Computed values

vdW-DF run on ordered Ge₀.₇₅Si₀.₂₅ [P-4m2, tetragonal] finished: theoretical band-gap energy = 0.00 eV
GLLB-SC run on Ge2NF [Pmn21] finished: theoretical band-gap energy = 1.26 eV
HSE06 run on PbTe, sheet finished: theoretical band-gap energy = 1.16 eV
PBE0@PBE run on AuTeI [P2₁/c, monoclinic], +3% biaxial strain in the (010) plane finished: theoretical band-gap energy = 2.05 eV; vs lab value: unstrained AuTeI (P21/c): optical gap 0.9 eV (approximate value, spectral reflectance)
LDA run on HFeSe₂ [Pnnm, orthorhombic], +1.5% biaxial strain in the (100) plane finished: theoretical band-gap energy = 0.00 eV
HSE06@PBE run on vacancy-ordered double perovskite Rb₂SnCl₆ [Fm-3m, cubic] finished: theoretical band-gap energy = 3.83 eV; vs lab value: optical gap 4.42 eV (powder, diffuse reflectance)
r2SCAN run on Sr5Ge3H [I4/mcm] finished: theoretical band-gap energy = 0.00 eV
HSE06@PBE run on CdZn₂Te₃ [P3m1, trigonal] finished: theoretical band-gap energy = 1.84 eV